DFT results

montroydite (mercuric oxide) [Pnma] / DFT-PBEsol / crystal density 10.94 g/cc [experimental value: density = 11.1 g/cm³ (montroydite, orthorhombic, 277 K)]
monoclinic potassium chlorate / r²SCAN+rVV10 / crystal density 2.50 g/cc / decomposition energy (negative if stable) 87 meV/atom / energy of cohesion 3.03 eV per atom [experimental value: density = 2.3 g/cm³ (293 K, from specific gravity)]
AuSCl [P21/c] / DFT-r2SCAN / ε∞ 7.12
cesium aluminate [Fd-3m] / DFT-r2SCAN / TDDFT absorption depth at 30.4 nm 29.7 nm / TDDFT absorption depth at 58.4 nm 9.3 nm / reflectance at a wavelength of 30.4 nm from time-dependent density functional theory 0.66 % / reflectance at a wavelength of 58.4 nm from time-dependent density functional theory 17.1 %
RhAuBi4 [P4/mmm] / DFT-PBEsol / ρ(300 K) 12.4 μΩ cm
Bi2HgTe4 [R-3m] / HSE06 with spin-orbit coupling / HSE06+SOC band gap 0.00 eV / signed inversion gap at the HSE06 level (positive if normal, negative if inverted) -0.15 eV
CdAs2 [I4122], temperature: 300, doping: 18 / r²SCAN's bands with HSE06's correction to the gap (with spin-orbit coupling) / calculated bandgap including spin-orbit coupling (negative if the bands overlap) 0.93 eV
thortveitite-type calcium pyroarsenate / DFT-r2SCAN / mh* along the heaviest direction 4.20 m_e / splitting between the top two valence bands at the VBM 0.15 eV / minimum CB to CB+1 separation ΔE_min around the CBM 2.65 eV / smallest energy separation to the next band among states near the valence band maximum 0.04 eV / energy separation between the CBM and the opposite-spin conduction band edge 0.00 eV / depth of the highest opposite-spin valence state below the valence band maximum 0.00 eV
CaBe2Ge2-type NdNi2As2 / a learned potential, at 300 K with vibrations, on a structure that the potential relaxed and DFT didn't / finite-temperature volume V at 300 K (MLIP, vibrations included) 16.43 Å³ per atom [experimental value: volume = 16.15 Å³/atom (diffraction)]
hydrogen chloride [P63/mcm] / r²SCAN+rVV10 / main component Vzz of the chlorine EFG tensor 30.30 10²¹ V/m² / asymmetry parameter of the electric field gradient at the chlorine site 0.09 / NQR frequency ν(³⁵Cl) 29.96 MHz / ³⁵Cl quadrupolar coupling constant CQ 59.85 MHz
Ta2Mn3OsC [P4/mmm] / DFT-r2SCAN / r.m.s. velocity on the Fermi surface 3.99 10⁵ m/s / majority-spin plasma frequency squared minus minority-spin plasma frequency squared -4.3 eV²
BaPtS2 [P4/mbm] / DFT-r2SCAN / ε∞ 7.94